compound  symmetry  system  theory  remark  result  expt.
HgZn₇Te₈  P3m1  -  TASK  -  average electron effective mass 0.15 m0  -
CuScS₂  I4̄2d  +3.38% shear strain between [001] and [110]  AM05+U  -  theoretical minimum vertical band gap 1.919 eV  unstrained CuScS2 (P3m1): smallest direct gap = 2.3 eV (optical absorption)
Y₂Pt₂In  Immm  -  r2SCAN+rVV10  -  formation energy per atom -1.1 eV atom⁻¹  -
Nb₃Mo₃AlSn  R3  -  PBEsol  -  near-Fermi-level density of states (DOS, window half-width ≈ 0.2 eV) 0.695 states/eV per atom  -
Ga4Te3Se3  P1  -  HSE06  -  average volume per atom 29 Å³/atom  -
Mo₅Pt  Cmmm  on the lattice of V5Pt  r2SCAN  -  lowest optical phonon frequency at Γ (imaginary shown as negative) -83.36 cm-1  -
Cd₄Hg₂Se₄TeS  Cm  -  PBEsol  -  formation energy per atom -0.4 eV atom⁻¹  -
CaMgGa₃  I4̄m2  -  PBEsol  -  bulk modulus B_0 54 GPa  -
CuNiGaAl  P4mm  -  PBEsol  -  elastic Debye temperature θ_D 380.7 K  -
cristobalite-type BAsO₄  I4̄  -2.4% biaxial strain in the (110) plane  RS-DDH  -  theoretical minimum vertical band gap 8.549 eV  -
VPt  P4/mmm  +4.5% biaxial strain in the (100) plane  HSE06  -  lowest optical phonon frequency at Γ (imaginary shown as negative) 131.1 cm-1  -
CoGe₂  Fm3̄m  -  SCAN+rVV10  -  near-Fermi-level density of states (DOS, window half-width ≈ 0.2 eV) 0.416 states/eV per atom; Fermi velocity averaged over the Fermi surface 6.547 10⁵ m/s  -
TiZrSn₂Sb₂  P4mm  -  PBEsol  -  formation energy per atom -0.4 eV atom⁻¹  -
CaMg  Cmmm  -  SCAN+rVV10  doubtful: the cell and its end members may not have kept one structure  mixing energy relative to Mg and Ca in the P63/mmc structure -79.13 meV per atom  -
CsNaLi₂Te₂  P4mm  -  PBEsol  -  theoretical band gap E_g 1.8 eV  -
RbCrF₆  R3̄  -  r2SCAN  doubtful  unit cell dimension a 7.460 angstrom  -
CuAu-type CuInSe₂  -  -1.5% biaxial strain in the (001) plane  r2SCAN  -  unit cell dimension a 4.064 angstrom; cell parameter along the c axis 5.891 angstrom; density ρ 5.739 g/cm3; avg. NN distance r_NN 2.465 angstrom; shortest Se–neighbor distance in the first coordination shell 2.416 angstrom; d_max from Se to its first coordination shell 2.611 angstrom  unstrained CuInSe2 (chalcopyrite, I-42d): density = 5.77 g/cm³
Ba₂LuVO₆  Fm3̄m  -  LDA  -  average volume per atom 13 Å³/atom  -
LuSbO4  P2/c  -  AM05  doubtful: it includes the strain energy of another functional's geometry  formation energy per atom -2.4 eV atom⁻¹  -
MnCuGa  P6₃/mmc  +2.4% biaxial strain in the (11-20) plane  PBEsol  -  magnetic moment 1.0 μB per atom  -
HfTa₂Nb₂  C2/m  -  PET-OMAD-S (machine-learned potential)  -  average volume per atom 18 Å³/atom  -
Zr6AgGa  Pm-3  -  rSCAN  -  theoretical band gap E_g 0.0 eV  -
MgAuCu2  I4/mmm  -  LDA  -  formation energy per atom -0.2 eV atom⁻¹  -
Pb₂SeTe  Pmm2  +1.6% uniaxial strain along [010]  r2SCAN  without LO-TO splitting  ω_max(Γ) 94 cm-1  -